Formula; Space group; expt.; Functional; Remark; Result
α-potassium ytterbium double tungstate; -; -; optB86b-vdW; -; spin moment of Yb 0.82 μB
NaYbS2; R-3m; -; optB86b-vdW; -; spin moment of Yb 0.50 μB
pyrochlore ytterbium dititanate; -; ordered moment = 0.95 μB (for Yb, at 0.06 K, by neutron diffraction, on a powder); HSE06 hybrid DFT; -; spin moment of Yb 0.97 μB
YbP; Fm-3m; ordered moment = 0.79 μB (for Yb); vdW-DF3-opt2; -; spin moment of Yb 0.00 μB
YbPO4; I41/amd; -; DFT (PBE); -; spin moment of Yb 0.81 μB
Fe2YbO4; R-3m, #166; -; PBE+D3; D3 may have made this false; "spin moment of Yb 0.46 μB; spin moment of Fe 3.31 μB; spin moment of O 0.16 μB"
Yb2CdS4; Fd-3m; -; optB88-vdW; -; spin moment of Yb 0.46 μB
zircon-type ytterbium vanadate; -; -; rVV10; -; spin moment of Yb 0.86 μB
Yb-211 (CuYb2BaO5); -; -; DFT (PBEsol); -; "spin moment of Yb 0.69 μB; spin moment of Cu 0.19 μB"
Yb3K6P5S20; C2/c, #15; -; PBE+D3; -; spin moment of Yb 0.60 μB
double perovskite TaYbBa2O6; -; -; DFT (PBEsol); -; spin moment of Yb 0.83 μB
B1 ytterbium monoarsenide; -; ordered moment = 0.85 μB (for Yb); RPBE; -; spin moment of Yb 0.00 μB